First-principles data

## Sc₃MgO (space group Pm3̄m)
PBEsol results
average volume per atom: 18 A^3/atom

## Zn₅AgIr₂ (space group I4/mmm), +0.5% strain applied along the [100] axis
r²SCAN results
average volume per atom: 14 A^3/atom

## alpha-UO₃ (space group P3̄m1)
LDA+U results
average volume per atom: 13 A^3/atom
lab value: UO3 (Pm-3m): volume = 18.06 Å³/atom (diffraction)

## AgAuGa2Se4 (space group I-4), +0.75% uniaxial strain along [100]
SG4 results
average volume per atom: 24 A^3/atom

## YMg₂SbO₆ (space group R3)
HSE06 results
average volume per atom: 12 A^3/atom

## Co₂Ge (space group Pnma)
PET-OMat-S (machine-learned potential) results
average volume per atom: 12 A^3/atom

## Ni8PdAuSn2 (space group P-1), at 7.5 GPa
PET-OMat-S (machine-learned potential) results
average volume per atom: 13 A^3/atom

## MoPt2 (space group Immm), +1% biaxial strain in the (010) plane
r²SCAN results
average volume per atom: 15 A^3/atom
lab value: unstrained MoPt2 (Immm): volume = 15.06 Å³/atom (diffraction)

## TiPt₃TeSe₇ (space group Cm), +1.6% biaxial strain parallel to (001)
r2SCAN+D3(BJ) results
average volume per atom: 23 A^3/atom

## RbCl (space group R3m)
HSE06 results
average volume per atom: 37 A^3/atom
lab value: RbCl (Fm-3m): volume = 35.63 Å³/atom (diffraction)

## CdLiI₃ (space group C2/m), -1.6% strain applied along the [100] axis
rev-vdW-DF2 results
average volume per atom: 37 A^3/atom

## ordered W₀.₇₅Mo₀.₂₅S₂ (space group Imm2), at a pressure of 8 GPa
GFN1-xTB (tight binding) results
average volume per atom: 16 A^3/atom